1. TaNbN2 [P-6m2]: PET-MAD-S 1.6 (machine-learned potential) volume 10.8 Å³/atom
2. In$_{2}$AlAsSb$_{2}$ [Imm2, No. 44], ε$_{biax}$ = -3% in the (001) plane: DFT-LDA lowest optical phonon at the zone centre (negative if imaginary) 33.80 cm⁻¹
3. VAsP [Pnma, No. 62]: DFT (PBE) net moment 0.00 μB/atom
4. Na2La2Ti3O10 [I4/mmm], at 8 GPa: DFT (PBEsol) mean electron mass 0.56 m_e
5. Ir2PtCuAl4 [Pm], +2% uniaxial strain along [100]: DFT (PBE) density of states within about 0.2 eV of the Fermi level 0.450 states/eV per atom, energy relative to the unstrained cell 2.187 meV/atom, uniaxial stress, positive in tension 2.174 GPa
6. GaS [R3m, No. 160], uniaxially strained by +3.6% along [0001]: r2SCAN+D3(BJ) hole mass (harmonic mean over directions) 0.519 m_e
7. MgZnSe$_{2}$ [R$\bar{3}$m, No. 166]: r2SCAN meta-GGA (remark: doubtful: it includes the strain energy of another functional's geometry) energy of formation -0.97 eV/atom
8. Ba2Co2OS2F2 [I4/mmm]: DFT (PBEsol) density of states within about 0.2 eV of the Fermi level 0.453 states/eV per atom, spin polarisation near the Fermi level -52.52 %, largest spin moment on one atom 2.224 μB
9. SnSi11 [C222], at 3 GPa: GFN1-xTB (tight binding) density of states within about 0.4 eV of the Fermi level 0.498 states/eV per atom
10. NaMnVF6 [P42nm]: r2SCAN meta-GGA largest spin moment on one atom 4.630 μB
11. MnVP$_{2}$ [P$\bar{3}$m1, No. 164]: PET-OMat-S (machine-learned potential) bulk modulus 146 GPa
12. CsMgBiH$_{6}$ [P3m1, No. 156]: GW (G0W0 from PBE) calculated smallest direct gap 4.975 eV
13. D03 Fe3Ga [Fm-3m], on the lattice of Fe3Al: RPBE net moment 1.63 μB/atom
14. Zr2SbSi3 [C2/m]: PET-OMat-S (machine-learned potential) lowest optical phonon at the zone centre (negative if imaginary) 87.55 cm⁻¹
15. HFeO$_{2}$ [P$\bar{1}$, No. 2], under 6 GPa pressure: DFT (PBEsol) lattice constant a 3.036 Å, lattice constant b 3.745 Å, lattice constant c 6.057 Å, density 4.427 g/cm³, mean distance to the nearest neighbour 1.554 Å, shortest distance from H to its first shell of neighbours 1.196 Å; vs expt.: HFeO2 (α, goethite, Pnma) at ambient pressure: density 4.26 g/cm³
16. B$_{6}$N$_{5}$Sb [P$\bar{6}$m2, No. 187]: rev-vdW-DF2 density of states within about 0.4 eV of the Fermi level 0.086 states/eV per atom
17. Li$_{2}$MgI$_{4}$ [P$\bar{4}$2m, No. 111]: DFT (PBE) mean electron mass 0.33 m_e
18. CdZn$_{3}$F$_{8}$ [C2/m, No. 12]: revPBE+D3(BJ) volume 13.0 Å³/atom
19. NaAgB2Te4 [I422]: DFT (PBEsol) volume 22.4 Å³/atom
20. AgGaSeS [I212121]: MACE-MPA-0 (machine-learned potential) energy of formation -0.49 eV/atom
21. MgBe$_{2}$P$_{2}$ [P$\bar{3}$m1, No. 164]: rSCAN shear modulus (Hill average) 64.98 GPa, Young's modulus (Hill average) 158.7 GPa, elastic constant C11 210.8 GPa, elastic constant C12 44.50 GPa, elastic constant C13 37.63 GPa
22. WSn3STe7 [Pm], on the lattice of WMo3STe7: r2SCAN+rVV10 mean distance to the nearest neighbour 2.769 Å, mean distance from the Sn site to its 8 nearest neighbours 3.057 Å
23. t-Se, uniaxially strained by -1% along [0001]: r2SCAN+rVV10 (remark: doubtful: it relaxed to a cell whose proportions differ from the given one's by over 8%) volume 26.9 Å³/atom; vs expt.: unstrained Se (P3121): volume 27.26 Å³/atom (diffraction)
24. Li$_{2}$Cu [R3m, No. 160]: DFT (PBE) (remark: doubtful) lattice constant c 20.63 Å
25. 2H-Ge: Tersoff (force field) bulk modulus 76 GPa; vs expt.: Ge (Fd-3m): bulk modulus 75.8 GPa
26. Mg2SSe [P-4m2]: PBE0 calculated band gap 4.40 eV
27. ZrN [P63/mmc]: DFT (PBE) density of states within about 0.2 eV of the Fermi level 0.346 states/eV per atom, mean Fermi velocity 5.676 10⁵ m/s
28. LaAlSi [I4$_{1}$md, No. 109], +2% (001) biaxial strain, out-of-plane dimension fixed: r2SCAN meta-GGA energy relative to the unstrained cell 9.770 meV/atom, mean in-plane stress, positive in tension 3.299 GPa
29. K$_{2}$PbSnCl$_{6}$ [P4/mmm, No. 123]: MACE-MPA-0 (machine-learned potential) energy of formation -1.50 eV/atom
30. Cs$_{4}$RhAuC$_{4}$ [P$\bar{3}$m1, No. 164]: DFT (PBE) mean electron mass 0.41 m_e
31. SrPbZrTiO$_{6}$ [I$\bar{4}$, No. 82]: WC calculated band gap 2.46 eV
32. Mg$_{5}$Pb [R32, No. 155]: DFT (PBE) volume 24.0 Å³/atom